Computed values

According to DFT (r2SCAN), ordered Zn0.5Hg0.5GeP1.5As0.5 (space group P1, #1) has a volume per atom of 21.8 A^3/atom.
According to hybrid DFT (HSE06), ScLaO2Se (space group Cmcm, #63) (+1.2% uniaxial strain along [100]) has a volume per atom of 18.1 A^3/atom.
At the PET-OMat-S (machine-learned potential) level, Ga2CuPd4Mn (space group P4/mmm, #123) (at 6 GPa) shows a volume per atom of 13.9 A^3/atom.
At the hybrid DFT (HSE06) level, Nb3Ru (space group Pm-3n) (+0.5% uniaxial strain along [111]) shows a volume per atom of 16.8 A^3/atom.
According to PET-OMAD-S (machine-learned potential), Cu2BeSiS4 (space group I-4, #82) has a volume per atom of 16.2 A^3/atom.
At the DFT (r2SCAN) level, BiInSe2 (space group Cm, #8) shows a volume per atom of 28.7 A^3/atom.
At the SG4 level, ordered Mg0.5Zn0.5Se (space group Pmc21, #26) shows a volume per atom of 24.2 A^3/atom.
At the N12 level, PbGe3Si14C2 (space group Pm, #6) (-1% biaxial strain in the (100) plane) shows a volume per atom of 18.5 A^3/atom.
According to DFT (PBEsol), Y4Si5Ge (space group C2/m) (+1% uniaxial strain along [001]) has a volume per atom of 19.7 A^3/atom.
At the BEEF-vdW level, Mo3Ti (space group Fm-3m, #225) (+2% biaxial strain in the (111) plane) shows a volume per atom of 16.1 A^3/atom.
According to DFT (PBEsol), CdCu2SiSe3Te (space group Cm, #8) (at 0.5 GPa) has a volume per atom of 23.1 A^3/atom.
According to DFT (r2SCAN), In3Ga4P5As2 (space group R3m, #160) (+3% biaxial strain in the (0001) plane) has a volume per atom of 24.4 A^3/atom.
At the rVV10 level, WMo2S2Se2Te2 (space group P3m1) shows a volume per atom of 22.6 A^3/atom.
At the HSE06+D3 level, AgAuCl4 (space group C2/m) (+3% uniaxial strain along [001]) shows a volume per atom of 28.2 A^3/atom. When unstrained AgAuCl4 (C2/c) is measured, the volume is 24.88 Å³/atom (diffraction).
According to hybrid DFT (HSE06), AgPtSr2 (space group R3m, #160) has a volume per atom of 35.5 A^3/atom.
According to DFT (PBEsol), Mg6SSeTe4 (space group P3m1, #156) has a volume per atom of 30.1 A^3/atom.
At the N12 level, AlZr3C (space group Pm-3m, #221) shows a volume per atom of 17.9 A^3/atom.
According to PET-OMat-S (machine-learned potential), SnPb3Se2Te2 (space group P4/mmm, #123) (-0.75% uniaxial strain along [110]) has a volume per atom of 32.0 A^3/atom.
According to DFT (r2SCAN), B2 AlIr has a volume per atom of 13.4 A^3/atom.
According to DFT (r2SCAN), MnAg2BaS4 (space group I222, #23) has a volume per atom of 22.9 A^3/atom.
According to DFT (LDA), Nb2TaCN2 (space group P-3m1, #164) has a volume per atom of 10.7 A^3/atom.
At the DFT (r2SCAN) level, MnNb8 (space group I4/mmm, #139) shows a volume per atom of 17.2 A^3/atom.
At the MS1 level, SnCo6Cr (space group P4/mmm, #123) (remark: doubtful) shows a volume per atom of 12.7 A^3/atom.
According to DFT (r2SCAN), CuLaGe (space group P-6m2, #187) has a volume per atom of 22.0 A^3/atom.